Task: estimate the PET-OMat-S (machine-learned potential) result for Ti₂NbMoC₄ (space group R3m).
Answer: bulk modulus 280 GPa

Task: estimate the PET-MAD-S 1.6 (machine-learned potential) result for Ti₂NbN₃ (space group P-3m1).
Answer: shear modulus (Hill average) 134.2 GPa, Young's modulus (Hill average) 343.8 GPa, elastic constant C11 424.1 GPa, elastic constant C12 142.1 GPa, elastic constant C13 210.3 GPa and elastic constant C33 386.6 GPa

Task: estimate the GGA-PBE result for ordered Mg₀.₅Zn₀.₅O (space group R-3m) ((0001) plane strained biaxially by -0.5%).
Answer: calculated smallest direct gap 3.279 eV
In the lab, Mg0.5Zn0.5O (alloy, P63mc) shows a band gap of 4.5 eV (film).

Task: estimate the PBE+U result for Na₂ScCoF₇ (space group C2/m).
Answer: net magnetic moment 0.00 μB per atom

Task: estimate the GGA-PBEsol result for cubic perovskite BaRuO3 (space group Pm-3m).
Answer: density of states at the Fermi level 0.562 states/eV per atom, spin polarisation near the Fermi level 4.41 %, shear modulus (Hill average) 91.23 GPa, Young's modulus (Hill average) 232.5 GPa, elastic constant C11 289.3 GPa and elastic constant C12 112.8 GPa

Task: estimate the GGA-PBE result for TaNb3C2N2 (space group C2/m) (+3% biaxial strain in the (100) plane).
Answer: volume 11.4 Å³ per atom

Q: What does vdW-DF2 give for Ca₂Hf₂SiCl₅ (space group Immm) (lattice parameters set to Sr₂Hf₂SiCl₅ values)?
A: The calculated band gap is 0.00 eV.

Q: What does WC give for Li₂CuCl₃ (space group P-3m1) (at a pressure of 6 GPa)?
A: The volume is 14.7 Å³ per atom.

Task: estimate the MEAM (force field) result for hcp Co (space group P63/mmc).
Answer: bulk modulus 195 GPa
As measured, it has a bulk modulus of 182.4 GPa (hexagonal, single crystal, 293 K, adiabatic, from single-crystal elastic constants, Voigt average).

Task: estimate the GGA-PBE result for B2 RhAl (space group Pm-3m) (at a pressure of 3 GPa).
Answer: volume 13.4 Å³ per atom

Q: What does SevenNet-0 (machine-learned potential) give for K₂Al₂SO₃ (space group R-3m)?
A: The volume is 20.1 Å³ per atom.

Task: estimate the GGA-PBEsol result for NbSn3S7Se (space group P3m1) (remark: doubtful: it includes the strain energy of another functional's geometry).
Answer: formation energy -0.51 eV per atom

Q: What does GGA-PBE give for Pb₂HfNbO₆ (space group P4/mmm) (strained +2.25% in shear between [110] and [001])?
A: The mean distance to the nearest neighbour is 2.174 Å, the shortest distance from O to its first shell of neighbours is 2.035 Å and the longest distance from O to its first shell of neighbours is 2.095 Å.

Q: What does PW91 give for In₄GaAl₃N₈ (space group Cm) ((001) plane strained biaxially by -0.5%)?
A: The calculated smallest direct gap is 0.799 eV.

Q: What does GGA-PBE give for rocksalt LaTe?
A: The density is 6.494 g/cm³, the mean distance to the nearest neighbour is 3.242 Å, the lattice constant a is 6.484 Å and the mean distance from the La site to its 6 nearest neighbours is 3.242 Å.
In the lab, it shows a density of 6.68 g/cm³ (cubic, theoretical density) and a = 6.435 Å.

Q: What does GGA-PBEsol give for cubic BAs (space group F-43m) (+1.12% shear strain between [110] and [001])?
A: The static dielectric constant is 10.0.

Task: estimate the DFT-LDA result for ZrPtGe (space group F-43m).
Answer: mean electron effective mass 1.10 electron masses

Q: What does PET-OMat-S (machine-learned potential) give for CuMnSb (space group I-4m2) (uniaxial strain ε = +1% along [110])?
A: The energy relative to the unstrained cell is 0.296 meV/atom and the uniaxial stress, positive in tension is 0.474 GPa.

Task: estimate the EDIP (force field) result for SiC (space group P3m1) (-2.4% biaxial strain in the (10-10) plane).
Answer: volume 10.0 Å³ per atom
In the lab, unstrained SiC (24-layer polytype, R3m) shows a volume of 10.37 Å³/atom (diffraction).

Task: estimate the GGA-PBEsol result for Ga₂AlAs₃ (space group Imm2) ((001) plane strained biaxially by +1.6%).
Answer: lowest optical phonon at the zone centre (negative if imaginary) 75.80 cm⁻¹

Task: estimate the GGA-PBEsol result for wurtzite Si₀.₅Ge₀.₅ (space group P6₃mc) ((0001) plane strained biaxially by +1%).
Answer: energy relative to the unstrained cell 2.492 meV/atom and mean in-plane stress, positive in tension 1.962 GPa

Q: What does HSE06@PBE give for InAlPAs (space group Pm) (+3% uniaxial strain along [010], other dimensions held)?
A: The calculated band gap is 1.53 eV.

Task: estimate the optB88-vdW result for hexagonal close-packed Li ((11-20) plane strained biaxially by +1.2%).
Answer: volume 20.4 Å³ per atom
In experiments on unstrained Li (P63/mmc), the volume is 21.34 Å³/atom (78 K, diffraction).

Q: What does GGA-PBEsol give for W₂MoSi₆ (space group C222) ((001) biaxial strain, ε_∥ = +3%, ε_⊥ = 0) (remark: without LO-TO splitting)?
A: The highest zone-center phonon frequency is 399 cm⁻¹.

Task: estimate the r²SCAN result for ordered Hf₀.₄Ti₀.₆N (space group C2/m) ((001) plane strained biaxially by -1%).
Answer: lattice constant a 9.663 Å, lattice constant b 4.329 Å, lattice constant c 6.899 Å, density 9.206 g/cm³, mean distance to the nearest neighbour 2.141 Å and shortest distance from N to its first shell of neighbours 2.122 Å

Q: What does GGA-PBEsol give for SrLaZnTaO₆ (space group F-43m)?
A: The volume is 12.7 Å³ per atom.

Q: What does PBE+D3(BJ) give for H₂CdO₂ (space group P3m1)?
A: The volume is 10.6 Å³ per atom.
When H2CdO2 (Cm) is measured, the volume is 9.85 Å³/atom (diffraction).

Task: estimate the GGA-PBE result for ZnHfO₃ (space group R3c).
Answer: elastic constant C33 238.0 GPa, elastic constant C44 74.93 GPa, Poisson's ratio (Hill average) 0.297, longitudinal speed of sound in a polycrystal 5.717 km/s, transverse speed of sound in a polycrystal 3.073 km/s and elastic Debye temperature 448.0 K

Task: estimate the DFT-LDA result for BaCaRuO₄ (space group I4mm) (remark: doubtful: it includes the strain energy of another functional's geometry).
Answer: formation energy -2.37 eV per atom

Q: What does GGA-PBE give for TaAs (space group P63/mmc)?
A: The volume is 17.6 Å³ per atom.

Task: estimate the MACE-MPA-0+D3(BJ) (machine-learned potential) result for CsBaClBr2 (space group P4/mmm).
Answer: elastic constant C44 2.30 GPa

Task: estimate the rev-vdW-DF2 result for Ge2Sc2Te5 (space group P-3m1).
Answer: volume 28.5 Å³ per atom